Task: estimate the SevenNet-0 (machine-learned potential) result for As1 S5 Sc6 in C2/m.
Answer: V/N 18.3 A^3/atom

Task: estimate the HSE result for C4 Cu4 Lu3 Y1 in I$\bar{4}$2m.
Answer: V/N 15.3 A^3/atom

Q: What does GAM give for ordered CdSn$_{0.5}$Ge$_{0.5}$P$_{1.5}$As$_{0.5}$ in P1?
A: The V/N is 25.8 A^3/atom.

Task: estimate the r2SCAN+D3(BJ) result for I6 Sn1 Sr2 in C2/m.
Answer: V/N 44.5 A^3/atom

Q: What does GGA-PBEsol give for Ca1 O8 V2 Zr1 in I$\bar{4}$m2?
A: The V/N is 12.5 A^3/atom.

Q: What does HSE give for ordered Sc$_{2}$In$_{0.5}$Al$_{0.25}$Ga$_{0.25}$ in Imm2?
A: The V/N is 22.1 A^3/atom.

Task: estimate the SevenNet-l3i5 (machine-learned potential) result for GdAu2In in Fm-3m.
Answer: V/N 22.0 A^3/atom
Experimentally, GdAu2In (Fm-3m) has a volume of 20.89 Å³/atom (diffraction).

Task: estimate the MACE-MPA-0 (machine-learned potential) result for Bi1 Mn1 O6 Sr2 in C2/m.
Answer: V/N 13.8 A^3/atom

Q: What does PET-OMAD-S (machine-learned potential) give for MgZnMo2O8 in P2?
A: The V/N is 10.9 A^3/atom.

Task: estimate the GGA-PBEsol result for Lu4Al3GaC4 in Cm.
Answer: V/N 14.9 A^3/atom

Task: estimate the SevenNet-l3i5 (machine-learned potential) result for Al5 Co2 Cu2 Ru1 in Amm2.
Answer: V/N 12.7 A^3/atom

Task: estimate the r²SCAN result for Mo1 N2 Zr1 in P31m.
Answer: V/N 11.7 A^3/atom

Q: What does HISS give for Al3 Co1 Ni2 Zr3 in P$\bar{6}$2m?
A: The V/N is 15.5 A^3/atom.

Task: estimate the MACE-MPA-0 (machine-learned potential) result for Ce1 Fe2 P2 in I4/mmm.
Answer: V/N 14.7 A^3/atom

Task: estimate the r²SCAN result for Au8 Ga3 Sn2 in C2/m.
Answer: V/N 20.6 A^3/atom

Task: estimate the r²SCAN result for Ca1 Ir2 Nb1 Zn1 in F222.
Answer: V/N 19.1 A^3/atom